DFT results

crystal & symmetry & case & theory & remark & result & measured \\
\hline
BaAlSiN3 & P21 & - & HSE06 & - & calculated VBM–CBM gap 4.11 eV & - \\
Cs6Au2I3Br & C2 & - & PET-OMat-S (machine-learned potential) & - & volume per atom 56.0 Å3/atom & - \\
W$_{3}$V & P4/mmm & - & vdW-DF & - & Fermi velocity averaged over the Fermi surface 6.810 10⁵ m/s & - \\
L12 Ni$_{3}$Fe & - & -2% uniaxial strain along [110] & HSE06 & - & volume per atom 11.1 Å3/atom & unstrained Ni3Fe (Pm-3m): volume 11.14 Å³/atom (diffraction) \\
Mg$_{6}$SSe$_{2}$Te$_{3}$ & Pm & - & PBEsol & without LO-TO splitting & highest-frequency Γ mode without LO–TO splitting 328 cm⁻¹ & - \\
BaTiP$_{2}$S$_{8}$ & P$\bar{3}$ & +4.5% biaxial strain in the (0001) plane, other dimensions held & r2SCAN+D3(BJ)-ATM & doubtful & mean clamped-ion dielectric constant 8.291; long-wavelength index of refraction (isotropic average) 2.879 & - \\
Pb$_{2}$SnCl$_{6}$ & R$\bar{3}$m & - & vdW-DF3-opt1 & without LO-TO splitting & highest-frequency Γ mode without LO–TO splitting 201 cm⁻¹ & - \\
Mg$_{2}$Hg$_{3}$Te$_{5}$ & I$\bar{4}$m2 & - & HSE06 & - & calculated VBM–CBM gap 1.05 eV & - \\
MgCdHg$_{2}$S$_{4}$ & I$\bar{4}$2m & - & WC & doubtful: it includes the strain energy of another functional's geometry & E$_{f}$ -0.60 eV atom⁻¹ & - \\
TiSi$_{4}$C$_{5}$ & R3m & - & PET-OMat-S+D3(BJ) (machine-learned potential) & - & volume per atom 10.8 Å3/atom & - \\
ZrW$_{3}$B$_{4}$ & Pmm2 & - & HSE06 & - & electronic density of states near the Fermi level (within about 0.2 eV) 0.269 states/eV per atom & - \\
TiSnPtSe$_{6}$ & P312 & - & SCAN+rVV10 & - & E$_{f}$ -0.64 eV atom⁻¹ & - \\
LiTaIrGa & F$\bar{4}$3m & - & PBEsol & - & volume per atom 14.1 Å3/atom & - \\
TlSeO$_{3}$F & P2$_{1}$/m & - & SevenNet-l3i5+D3(BJ) (machine-learned potential) & - & E$_{f}$ -1.04 eV atom⁻¹ & - \\
Ti$_{2}$SiSn & I$\bar{4}$m2 & - & HSE06 & - & C$_{13}$ 51.99 GPa; C$_{33}$ 272.0 GPa; C$_{44}$ 54.60 GPa; VRH Poisson's ratio 0.275; polycrystalline longitudinal sound velocity 6.171 km s⁻¹; transverse elastic wave velocity in the polycrystal 3.437 km s⁻¹ & - \\
zinc-blende BeS & F-43m & +2% biaxial strain in the (111) plane & r2SCAN & - & unit cell dimension a 4.926 Å; density ρ 2.283 g/cc; average nearest-neighbor distance 2.108 Å; shortest Be nearest-neighbour distance 2.108 Å; d$_{max}$ from Be to its first coordination shell 2.141 Å; out-of-plane strain ε$_{⊥}$ for the (111) orientation -0.732 % & unstrained BeS (ZnS type, F-43m): density 2.36 g/cm³; unstrained BeS (zinc blende, F-43m): a = 4.862 Å \\
C2H3AuClN & P21/m & - & rVV10 & - & E$_{f}$ -0.13 eV atom⁻¹ & - \\
TaMo$_{4}$ & I4/m & - & HSEsol & - & calculated VBM–CBM gap 0.00 eV & - \\
Li$_{2}$Tl$_{2}$STe$_{3}$ & C2 & -0.5% biaxial strain in the (001) plane & r2SCAN & - & calculated direct gap E$_{g}$,dir 0.929 eV & - \\
HfSeTe & C2/m & - & HSE06 & - & calculated direct gap E$_{g}$,dir 0.575 eV & - \\
SnVAsO$_{6}$ & P312 & - & r2SCAN & not the ground state & E$_{f}$ -1.83 eV atom⁻¹ & - \\
Nb$_{5}$Cu & Cmmm & - & PBEsol & - & electronic density of states near the Fermi level (within about 0.2 eV) 1.049 states/eV per atom; isotropic shear modulus μ (Hill approximation) 54.51 GPa; Young's modulus E in the Hill approximation 148.6 GPa; VRH Poisson's ratio 0.363; polycrystalline longitudinal sound velocity 5.361 km s⁻¹; transverse elastic wave velocity in the polycrystal 2.487 km s⁻¹ & - \\
BaNi2As2 & P-3m1 & - & HSE06 & - & E$_{f}$ -0.56 eV atom⁻¹ & - \\
ZnHfN2 & I-42d & - & PET-OMat-S (machine-learned potential) & without LO-TO splitting & highest-frequency Γ mode without LO–TO splitting 732 cm⁻¹ & - \\
Nb$_{5}$Ag & P4/mmm & on the lattice of Nb5Cu & HSE06 & without LO-TO splitting & highest-frequency Γ mode without LO–TO splitting 249 cm⁻¹ & - \\
TiHf$_{3}$S$_{5}$Se$_{3}$ & P3m1 & - & M11 & - & calculated direct gap E$_{g}$,dir 5.210 eV & - \\
MgCuPdAu & Pmmm & on the lattice of MgPtPdAu & rMS-RPBEl & - & calculated VBM–CBM gap 0.00 eV & - \\
KNaCu$_{2}$Se$_{2}$ & P$\bar{3}$m1 & -1% biaxial strain in the (0001) plane & r2SCAN & without LO-TO splitting & highest-frequency Γ mode without LO–TO splitting 213 cm⁻¹ & - \\
Ga$_{8}$TeSe$_{7}$ & P3m1 & - & LDA & - & hole effective mass (harmonic mean over directions) 0.263 m₀ & - \\
Ta$_{3}$NbRu$_{2}$ & Amm2 & - & MACE-MPA-0 (machine-learned potential) & - & volume per atom 16.6 Å3/atom & - \\
PbZn3O4 & P-4m2 & - & r2SCAN & - & density ρ 7.070 g/cc; average nearest-neighbor distance 2.035 Å; unit cell dimension a 3.399 Å; c 9.500 Å; average Pb-site bond length (4 nearest neighbors) 2.379 Å & - \\
SrPbAlNbO$_{6}$ & F$\bar{4}$3m & - & PBEsol & - & volume per atom 11.9 Å3/atom & - \\